DFT results

Cd3(BO3)2 (Pnnm)
functional: r²SCAN
bulk modulus: 127 GPa

zirconium silicate (I41/amd)
functional: HSE06
volume: 10.9 Å³/atom
measured: volume = 10.90 Å³/atom (diffraction)

LiCaH3 (P63/mmc)
functional: r2SCAN+rVV10
formation energy: -0.54 eV/atom

Nb3Cu2Tl2 (P2/m)
functional: r²SCAN
density: 9.82 g/cm³
energy above competing phases: 98 meV/atom
cohesive energy: 4.38 eV/atom
states at Fermi level: 0.70 per eV per atom

CdNiPt3O8 (R-3m), ion: Cu, by: interstitial, directions: 1
functional: a search for hops corrected in HSE06 (with a learned potential, which alone relaxed some or all structures)
migration barrier for interstitial Cu along the easiest path, by HSE06: 1.51 eV

NaLiCdGeO4 (Pc), H interstitial defect (H(i))
functional: the study of a defect in DD-RSH-CAM (with r2SCAN's lattice and size correction)
interstitial hydrogen's donor level below the conduction-band bottom, by DD-RSH-CAM: 0.49 eV
defect's acceptor level by DD-RSH-CAM, above the valence-band top: 5.57 eV
defect's deepest level by DD-RSH-CAM, from the nearer band edge: 0.49 eV
formation energy of interstitial H⁺ at the valence-band top, from H2 gas, by DD-RSH-CAM: -3.74 eV

Zn16Ge15BiSb31Po (P1)
functional: HSEsol
formation energy: -0.03 eV/atom

ordered Hf0.5Zr0.5O2 (P-1), (1-11) surface plane
functional: r²SCAN
remark: with the H2O split
adsorption energy of H2O on a metal or metalloid ion: -1.43 eV
adsorption energy of H2O on a metal or metalloid ion less that of NH3: -0.24 eV

cadmium metagermanate perovskite
functional: r²SCAN
net magnetic moment: 0.00 μB/atom

Y2AlIrMo2O12 (P21)
functional: HSE06
calculated band gap: 1.83 eV

MgPd2As (Pnma)
functional: r²SCAN
calculated band gap: 0.00 eV

TlDyP2Se6 (P21)
functional: r2SCAN+rVV10
remark: 4f moments left out
net magnetic moment: 0.00 μB/atom

Mg8Mo16O31N (P1)
functional: r2SCAN+U
largest atomic moment: 1.75 μB
magnetisation: 0.02 T
lead of parallel spins over the best other order: -210 meV per magnetic atom

Li7Au2Ta15O44 (P1)
functional: r2SCANh
net magnetic moment: 0.00 μB/atom

TlErTe2 (R-3m)
functional: HSE06
remark: 4f levels left out
calculated least direct gap: 2.01 eV
calculated band gap with spin-orbit coupling: 0.83 eV

YSnO2F (P4/nmm)
functional: r²SCAN
density: 5.64 g/cm³
energy above competing phases: 52 meV/atom
cohesive energy: 5.84 eV/atom

Cs3Ti12Al2Sb6 (C2/m)
functional: r2SCAN+rVV10
net magnetic moment: 0.00 μB/atom

Na26Mg26RhBi25 (P4), non-spin-polarized
functional: r2SCAN+rVV10
density: 4.91 g/cm³
cohesive energy: 2.35 eV/atom

BeSiAs2 (Pna21)
functional: HSE06
volume: 18.8 Å³/atom

Gd7HfV7SiO32 (I222)
functional: HSE06
density: 5.65 g/cm³
energy above competing phases: 29 meV/atom

Bi2Al4O9 (Pbam)
functional: r²SCAN
shear modulus: 79 GPa
Young's modulus: 194 GPa

Ca2NiSi3 (Pmmn)
functional: r²SCAN
volume: 19.0 Å³/atom

MgHfPt5 (P4/mmm)
functional: r²SCAN
density: 16.45 g/cm³
energy above competing phases: 218 meV/atom
cohesive energy: 5.99 eV/atom
states at Fermi level: 0.55 per eV per atom

ordered In0.0625Ga0.9375N (I-43m)
functional: r²SCAN
density: 6.19 g/cm³
energy above competing phases: 19 meV/atom
cohesive energy: 4.40 eV/atom